Simulation summary

r²SCAN run on BaSiH2 (Pnma) finished: V/N = 18.6 Å³/atom
r2SCAN+rVV10 run on BeLiCsCl4 (I-4) finished: V/N = 28.5 Å³/atom
r2SCAN+rVV10 run on ZrNHCl2 (Pnma) finished: V/N = 18.8 Å³/atom
r²SCAN run on Mg3Pd2AuH3 (P2/m) finished: V/N = 12.2 Å³/atom
r²SCAN run on Rb2Li2HfSe4 (C2/m) finished: V/N = 25.6 Å³/atom
r²SCAN run on NaPtTl (F-43m) finished: V/N = 23.6 Å³/atom
r2SCAN+rVV10 run on nadorite (PbSbO2Cl) finished: V/N = 18.6 Å³/atom [observed: volume 18.69 Å³/atom (diffraction)]
rVV10 run on Al2PbTe3 (P-3m1) finished: V/N = 34.2 Å³/atom
r2SCAN+rVV10 run on Na6HCl3 (P4mm) finished: V/N = 23.5 Å³/atom
r²SCAN run on Pd3BaAs2 (P6/mmm) finished: V/N = 20.3 Å³/atom
r²SCAN run on IrCaNaH6 (F-43m) finished: V/N = 10.3 Å³/atom
r²SCAN run on IrPtB (P-3m1) finished: V/N = 12.2 Å³/atom